Crystal & Symmetry & System & measured & Method & Remark & Result \\
\hline
Ag$_{2}$K$_{2}$S$_{4}$Ti & C222 & neutral O at an interstitial site, 36-atom simulation cell & - & PBEsol+DMFT & - & largest local d moment surviving at long times in the paramagnet 0.027 Bohr magnetons; largest equal-time local magnetic moment of any d shell 1.521 Bohr magnetons \\
Pd$_{3}$Pt$_{4}$ & Immm & - & - & MACE-MPA-0 (machine-learned potential) & - & ΔE$_{f}$ 0.0 eV atom⁻¹ \\
CaSn2Te3 & P-3m1 & (11-20) surface, 4.5 Å film & - & r2SCAN & - & IP 5.1 eV \\
GeNiRu$_{3}$Si$_{2}$Zr$_{2}$ & Amm2 & - & - & r2SCAN & - & V/N 15 Å³ per atom \\
(101) MoO$_{6}$V$_{2}$ surface & P4$_{2}$/mnm & t$_{film}$ = 8.1 Å & - & HSE06 & - & IP 5.6 eV \\
(010) Ga$_{2}$Rh$_{2}$Sr surface & Fddd & t$_{film}$ = 7.8 Å & - & HSE06 & doubtful: it includes the strain energy of another functional's geometry & surface energy 1.4 J/m² \\
CaHF & F-43m & - & - & SevenNet-l3i5 (machine-learned potential) & - & V/N 14 Å³ per atom \\
(110) AlCoNbNi surface & F$\bar{4}$3m & t$_{film}$ = 4.2 Å & - & PBEsol & - & surface energy 2.1 J/m² \\
FeMn6Pd & Pmm2 & - & - & PBEsol & - & V/N 11 Å³ per atom \\
Rb2NaAs & P63/mmc & Sn substituting for As, 1 in 8 & - & r2SCAN+D3(BJ) & - & total spin moment per cell 1 Bohr magnetons; maximum atom-resolved spin moment 0.381 Bohr magnetons \\
CaMg$_{2}$Zn$_{9}$ & C2/m & Hg at the Zn position (site 2 of 3), substituted fraction x = 1/27 & - & HSE06 & - & average DOS within approximately ±0.4 eV of the Fermi level 0.250 states/eV per atom \\
NbW3Al2N6 & R3 & - & - & PBEsol & - & average DOS within approximately ±0.4 eV of the Fermi level 0.408 states/eV per atom; shear modulus (VRH average) 46.94 GPa; isotropic Young's modulus in the Voigt–Reuss–Hill (VRH) scheme 132.8 GPa; second-order elastic constant C$_{11}$ 345.8 GPa; second-order elastic constant C$_{12}$ 198.6 GPa; second-order elastic constant C$_{13}$ 189.7 GPa \\
Co$_{4}$ScZn & F$\bar{4}$3m & - & - & LDA & - & average DOS within approximately ±0.4 eV of the Fermi level 1.302 states/eV per atom; spin polarization near the Fermi level -50.80 %; maximum atom-resolved spin moment 1.077 Bohr magnetons \\
Br$_{2}$Pb$_{2}$S & Cmcm & - & - & mBEEF & doubtful: it includes the strain energy of another functional's geometry & ΔE$_{f}$ -0.9 eV atom⁻¹ \\
CaAgZn4 & F-43m & neutral Zn vacancy, 24-atom cell & - & HSE12s+SOC & doubtful & average DOS within approximately ±0.4 eV of the Fermi level 0.298 states/eV per atom \\
Sc6FeSe2 & P-62m & (10-10) surface, 19.0 Å film & - & r2SCAN & doubtful: the cells may differ in a second way, such as a distortion that only some of them made, so their differences needn't come from the stated change & average DOS within approximately ±0.2 eV of the Fermi level 0.914 states/eV per atom \\
(010) Cu$_{2}$Rb$_{2}$S$_{4}$Zr surface & C2/m & t$_{film}$ = 5.7 Å & - & r2SCAN & - & average nearest-neighbor distance 2.476 Å; distance between the top and bottom atomic planes of the slab 6.829 Å; minimum distance between any two atoms 2.177 Å \\
MgY2Sc & P4/mmm & - & - & PET-MAD-S 1.6 (machine-learned potential) & - & ΔE$_{f}$ 0.0 eV atom⁻¹ \\
(110) AuCa$_{2}$Pd surface & Fm$\bar{3}$m & t$_{film}$ = 10.0 Å & - & PBEsol & - & electron work function 2.8 eV \\
Cu$_{3}$Nb$_{2}$O$_{8}$ & P$\bar{1}$ & - & - & r2SCAN+D3(BJ) & not the ground state & net magnetic moment μ 0.2 μ_B/atom \\
Ga$_{3}$Ir$_{2}$Sc$_{3}$ & P31m & La at the Sc position, substituted fraction x = 1/9 & - & OFR2 & doubtful: it includes the strain energy of another functional's geometry & substitution energy E$_{sub}$ 0.1 eV \\
PdAu2In & I-4m2 & - & - & r2SCAN+D3(BJ) & - & average DOS within approximately ±0.2 eV of the Fermi level 0.365 states/eV per atom; ⟨v$_{F}$⟩ 9.423 10⁵ m/s \\
CsKSSr$_{2}$Te$_{2}$ & Cm & - & - & HSE06 & - & ΔE$_{f}$ -1.5 eV atom⁻¹ \\
(100) ordered Na$_{0.8}$Li$_{0.2}$I surface & Immm & t$_{film}$ = 8.9 Å & - & HSE06 & - & surface energy 0.2 J/m² \\
SrGe2I6 & - & neutral I vacancy (next to 1 Ge and 2 Sr) in a sheet, 27-atom cell & - & HSE12s & doubtful & IP 5.2 eV \\
Cr$_{5}$Ge$_{2}$Mn$_{3}$Si$_{2}$W$_{4}$ & Fmm2 & - & - & r2SCAN & - & density ρ 10.64 g cm⁻³; average nearest-neighbor distance 2.564 Å; a 8.804 Å; b-axis length 8.805 Å; unit cell dimension c 10.96 Å; mean Mn–neighbor distance (14 nearest neighbors) 2.765 Å \\
PoSbI & C2/m & Si substituting for Sb, 1 in 12 & - & HSE06+D3(BJ) & - & substitution energy E$_{sub}$ 1.3 eV \\
RaCd2P2 & I4/mmm & (101) surface, 12.2 Å film & - & r2SCAN & - & IP 4.6 eV \\
GaS$_{4}$Zr$_{2}$ & P2/m & - & - & PBEsol & - & a 6.173 Å; b-axis length 3.558 Å; unit cell dimension c 7.197 Å; density ρ 3.998 g cm⁻³; average nearest-neighbor distance 2.601 Å; mean S–neighbor distance (4 nearest neighbors) 2.646 Å \\
Sr3Al2Ge2 & - & (010) film, about 7 Å thick, with Sn for the outermost Al & - & PBEsol & - & electron work function 3.3 eV \\
CaSi$_{2}$Zn$_{2}$ & I4/mmm & - & a = 4.173, c = 10.576 Å (single crystal, single-crystal X-ray diffraction) & r2SCAN & - & a 4.207 Å; unit cell dimension c 10.11 Å; density ρ 4.214 g cm⁻³; average nearest-neighbor distance 2.576 Å; minimum distance between any two atoms 2.339 Å \\
Cr2B & I4/mcm & (100) surface, 5.1 Å film & bulk Cr2B (tetragonal, I4/mcm): band gap = 0 eV (metallic, no gap) & PBEsol+DMFT & - & calculated band gap 0.0 eV \\